{"formula": "hexagonal MnCoGe", "sg": "P6₃/mmc, #194", "xc": "HSE06 hybrid DFT", "density of states within about 0.4 eV of the Fermi energy [states/eV per atom]": 0.278, "electron spin polarization in an energy window around EF [%]": -22.00, "maximum local spin moment [Bohr magnetons]": 3.905, "experiment": "ordered moment = 2.4 μB (hexagonal Ni2In-type, for Mn, NMR)"}
{"formula": "Zr-Ni-Ag compound ZrNi₄Ag", "sg": "F-43m, #216", "case": "neutral V_Zr, 24-atom cell", "xc": "MS0", "density of states within about 0.4 eV of the Fermi energy [states/eV per atom]": 0.735, "electron spin polarization in an energy window around EF [%]": -29.99, "net spin magnetic moment per cell [Bohr magnetons]": 5.44, "maximum local spin moment [Bohr magnetons]": 0.406}
{"formula": "spinel Mg₂VO₄", "case": "Re_Mg, 1 in 8", "xc": "DFT (PBEsol)", "remark": "doubtful", "density of states within about 0.4 eV of the Fermi energy [states/eV per atom]": 0.396, "electron spin polarization in an energy window around EF [%]": 77.67, "net spin magnetic moment per cell [Bohr magnetons]": 3.001, "maximum local spin moment [Bohr magnetons]": 0.842}
{"formula": "Mg-Au-Ag compound Mg₂Au₂Ag", "sg": "P4/mbm, #127", "case": "neutral Au_Mg, 30-atom cell", "xc": "r2SCAN+SOC", "density of states within about 0.4 eV of the Fermi energy [states/eV per atom]": 0.281}